Computed values

| formula | space group | method | remark | result | measured |
|---|---|---|---|---|---|
| Fe2NiSe3 | Pmmn | DFT-PBEsol | - | maximum on-site magnetic moment 1.60 μB; saturation magnetization 0.00 T; Fermi-level spin polarization magnitude 0.0 %; energy by which FM order is favored over the best competing order -19 meV per magnetic atom | - |
| tolbachite (copper(II) chloride) | - | DFT-r2SCAN | - | maximum on-site magnetic moment 0.57 μB; saturation magnetization 0.00 T; energy by which FM order is favored over the best competing order -11 meV per magnetic atom | ordered moment 0.5 μB (for Cu, at 2 K, by neutron diffraction, on a powder) |
| Al4Co3Fe2W | R-3m | DFT-r2SCAN | - | maximum on-site magnetic moment 1.24 μB; saturation magnetization 0.00 T; Fermi-level spin polarization magnitude 0.0 %; energy by which FM order is favored over the best competing order -23 meV per magnetic atom | - |
| Fe2S3 (iron(III) sulfide) | R-3c | DFT-r2SCAN | - | maximum on-site magnetic moment 3.42 μB; saturation magnetization 0.00 T; energy by which FM order is favored over the best competing order -225 meV per magnetic atom | - |
| CuRaSi2O6 | P4/mmm | DFT-r2SCAN | - | maximum on-site magnetic moment 0.67 μB; saturation magnetization 0.00 T; energy by which FM order is favored over the best competing order -7.9 meV per magnetic atom | - |
| Rb2MnCl4 (rubidium tetrachloromanganate(II)) | P2_1/m | DFT-PBE | - | maximum on-site magnetic moment 4.13 μB; saturation magnetization 0.00 T; energy by which FM order is favored over the best competing order -1 meV per magnetic atom | Rb2MnCl4 (tetragonal, I4/mmm): ordered moment 4.4 μB (for Mn, 4.2 K) |
| Eu6Sn2NCl | Fm-3m | DFT-r2SCAN | - | maximum on-site magnetic moment 6.66 μB; saturation magnetization 1.70 T; Fermi-level spin polarization magnitude 91 %; energy by which FM order is favored over the best competing order 9 meV per magnetic atom | - |
| Yb4Ge2O | I4/mmm | DFT-r2SCAN | the magnetic order is undecided | maximum on-site magnetic moment 0.37 μB; saturation magnetization 0.02 T; Fermi-level spin polarization magnitude 0.0 %; energy by which FM order is favored over the best competing order -6 meV per magnetic atom | - |
| Sn4Pd2RhCo | Pm | DFT-r2SCAN | - | maximum on-site magnetic moment 1.42 μB; saturation magnetization 0.00 T; Fermi-level spin polarization magnitude 0.0 %; energy by which FM order is favored over the best competing order -3 meV per magnetic atom | - |
| PuNi4Cd | F-43m | DFT-r2SCAN | - | maximum on-site magnetic moment 4.50 μB; saturation magnetization 0.06 T; Fermi-level spin polarization magnitude 3 %; energy by which FM order is favored over the best competing order -24 meV per magnetic atom | - |
| NaFeO2 (sodium ferrite) | Cmc2_1 | r2SCAN+U | - | maximum on-site magnetic moment 3.67 μB; saturation magnetization 0.00 T; energy by which FM order is favored over the best competing order -266.3 meV per magnetic atom | NaFeO2 (R-3m): saturation moment per atom 1.25 μB (in a saturating field, pulsed-field magnetization to 25 T); NaFeO2 (β, Pna21): ordered moment 4.2 μB (for Fe, 290 K) |
| GaFeGe | P4/nmm | r2SCAN+rVV10 | - | maximum on-site magnetic moment 2.08 μB; saturation magnetization 0.00 T; Fermi-level spin polarization magnitude 0.0 %; energy by which FM order is favored over the best competing order -56 meV per magnetic atom | - |
| Ni(NH3)2Cl2 | C2/m | r2SCAN+rVV10 | - | maximum on-site magnetic moment 1.58 μB; saturation magnetization 0.00 T; energy by which FM order is favored over the best competing order -6 meV per magnetic atom | - |
| KTiS2 | P63/mmc | DFT-r2SCAN | the magnetic order is undecided | maximum on-site magnetic moment 0.78 μB; saturation magnetization 0.00 T; Fermi-level spin polarization magnitude 0.0 %; energy by which FM order is favored over the best competing order -1 meV per magnetic atom | - |
| Fe2CuCsS4 | Cm | DFT-r2SCAN | - | maximum on-site magnetic moment 3.37 μB; saturation magnetization 0.00 T; energy by which FM order is favored over the best competing order -411 meV per magnetic atom | - |
| Ni2Pd2Be | I4/mmm | DFT-r2SCAN | - | maximum on-site magnetic moment 0.87 μB; saturation magnetization 0.00 T; Fermi-level spin polarization magnitude 0.0 %; energy by which FM order is favored over the best competing order -6 meV per magnetic atom | - |
| CoNa3O4 | Pmn2_1 | r2SCAN+U | - | maximum on-site magnetic moment 2.41 μB; saturation magnetization 0.40 T; energy by which FM order is favored over the best competing order 2 meV per magnetic atom | - |
| ReTiPb2O6 | C2/m | r2SCAN+U | - | maximum on-site magnetic moment 1.25 μB; saturation magnetization 0.00 T; energy by which FM order is favored over the best competing order -140 meV per magnetic atom | - |
| CoFeO5As | C2/c | DFT-r2SCAN | - | maximum on-site magnetic moment 3.82 μB; saturation magnetization 0.00 T; energy by which FM order is favored over the best competing order -91 meV per magnetic atom | - |
| Co5B2P | I4/mcm | DFT-PBE | - | maximum on-site magnetic moment 0.73 μB; saturation magnetization 0.00 T; Fermi-level spin polarization magnitude 0.0 %; energy by which FM order is favored over the best competing order -2 meV per magnetic atom | - |
| IrTiNa2O6 | P2_1/c | DFT-r2SCAN | - | maximum on-site magnetic moment 0.89 μB; saturation magnetization 0.00 T; Fermi-level spin polarization magnitude 0.0 %; energy by which FM order is favored over the best competing order -130.6 meV per magnetic atom | - |
| GdLiO2 | P2_1/c | DFT-r2SCAN | - | maximum on-site magnetic moment 6.86 μB; saturation magnetization 0.00 T; energy by which FM order is favored over the best competing order -4 meV per magnetic atom | - |
| VNbCrO6 | Pna2_1 | r2SCAN+U | the magnetic order is undecided | maximum on-site magnetic moment 2.40 μB; saturation magnetization 0.00 T; energy by which FM order is favored over the best competing order 0.0 meV per magnetic atom | - |
| Co2NiTeO6 | R3 | r2SCAN+U | - | maximum on-site magnetic moment 2.59 μB; saturation magnetization 0.00 T; energy by which FM order is favored over the best competing order -9 meV per magnetic atom | - |
| K2CrF6 | P63mc | r2SCAN+rVV10 | the magnetic order is undecided | maximum on-site magnetic moment 1.60 μB; saturation magnetization 0.19 T; energy by which FM order is favored over the best competing order 0.0 meV per magnetic atom | - |
| U3Si2C2 | I4/mmm | DFT-r2SCAN | the magnetic order is undecided | maximum on-site magnetic moment 2.17 μB; saturation magnetization 0.13 T; Fermi-level spin polarization magnitude 78 % | - |
| LiMnSe2 | P-6m2 | DFT-r2SCAN | - | maximum on-site magnetic moment 4.07 μB; saturation magnetization 0.55 T; Fermi-level spin polarization magnitude 58 %; energy by which FM order is favored over the best competing order 37 meV per magnetic atom | - |
| CrRb2O3 | Pbcn | r2SCAN+U | the magnetic order is undecided | maximum on-site magnetic moment 1.59 μB; saturation magnetization 0.23 T; energy by which FM order is favored over the best competing order 0.0 meV per magnetic atom | - |
| Pt4Mn3CaO12 | Im-3 | DFT-r2SCAN | the magnetic order is undecided | maximum on-site magnetic moment 3.46 μB; saturation magnetization 0.78 T; Fermi-level spin polarization magnitude 80 %; energy by which FM order is favored over the best competing order 1 meV per magnetic atom | - |
| Ni3BaO6 | P-31m | DFT-r2SCAN | - | maximum on-site magnetic moment 1.57 μB; saturation magnetization 0.00 T; energy by which FM order is favored over the best competing order -5 meV per magnetic atom | - |
| MoVCsBr6 | P3m1 | r2SCAN+U | - | maximum on-site magnetic moment 2.54 μB; saturation magnetization 0.00 T | - |
| Mn2Li2OSe2 | I4/mmm | DFT-r2SCAN | - | maximum on-site magnetic moment 3.95 μB; saturation magnetization 0.00 T; energy by which FM order is favored over the best competing order -156.4 meV per magnetic atom | - |